Calculated properties

r2SCAN meta-GGA gives HfTiAu8Zn6 (Cmmm) (under uniaxial strain of +2.4% in the [100] direction) a lattice constant a of 6.948 Å, a unit-cell parameter b of 12.98 Å, a c of 5.792 Å, a density of 13.95 g/cm^3, an average nearest-neighbor distance of 2.746 Å and a shortest center-to-vertex distance in the Au coordination polyhedron of 2.714 Å. rSCAN predicts that HfCr3N2 (P4mm) (remark: doubtful: it includes the strain energy of another functional's geometry) has a formation energy from the elements of -0.90 eV per atom. MS0 predicts that MnRuSe2 (P-4m2) (remark: doubtful: it includes the strain energy of another functional's geometry) has a formation energy from the elements of -0.28 eV per atom. rVV10 predicts that C7H8N4Te (P21) (-3% biaxial strain in the (010) plane, other dimensions held) (remark: doubtful: the cell isn't fully relaxed) has a calculated band gap of 1.32 eV. GGA-PBEsol gives Cs2SnO2 (P-1) (on the lattice of Cs2PbO2) a calculated smallest valence-to-conduction band gap at the same k-point of 1.479 eV. r2SCAN meta-GGA gives NaHgS (C2/m) a shear sound speed (polycrystalline) of 1.203 km s⁻¹ and a θ_D from elastic constants of 134.9 K. In experiments on LaTa3O9 (Pnma), a = 6.543, b = 7.649, c = 12.583 Å (diffraction, on the paper's own axes). r2SCAN meta-GGA predicts that LaTa3O9 (Pnma) has a lattice constant a of 6.588 Å, a unit-cell parameter b of 7.686 Å, a c of 12.53 Å, a density of 8.644 g/cm^3 and an average nearest-neighbor distance of 1.998 Å. r2SCAN meta-GGA predicts that BaSbAs (P21/m) (under uniaxial strain of -0.5% in the [001] direction) has a lattice constant a of 4.670 Å, a unit-cell parameter b of 4.338 Å, a c of 9.908 Å, a density of 5.641 g/cm^3, an average nearest-neighbor distance of 2.956 Å and a shortest center-to-vertex distance in the Sb coordination polyhedron of 2.900 Å. r2SCAN meta-GGA predicts that Ni4Co2AuIn3 (Pm) (-0.75% biaxial strain in the (001) plane) has an average DOS within approximately ±0.2 eV of the Fermi level of 0.596 states/eV per atom, a spin polarization P close to the Fermi level of -28.54 % and a maximum spin magnetic moment on a single atom of 2.058 Bohr magnetons. GGA-PBEsol predicts that Sr3Sc2ZrO9 (P-3m1) has an average DOS within approximately ±0.4 eV of the Fermi level of 0.730 states/eV per atom. GGA-PBEsol predicts that WGaI6 (F-43m) has an average DOS within approximately ±0.2 eV of the Fermi level of 0.784 states/eV per atom. r2SCAN meta-GGA gives MoRu2Ni (P4/mmm) (under uniaxial strain of +0.8% in the [100] direction) a c of 3.639 Å, a density of 11.13 g/cm^3, an average nearest-neighbor distance of 2.633 Å, a shortest center-to-vertex distance in the Mo coordination polyhedron of 2.633 Å, a d_max from Mo to its first coordination shell of 2.704 Å and a strain averaged over the two transverse directions of -0.253 %.